DFT results

CuBiS₂ (space group Fdd2, no. 43); r²SCAN+D4; volume 22 Å³/atom; vs measured: CuBiS2 (Pnma): volume 21.81 Å³/atom (diffraction)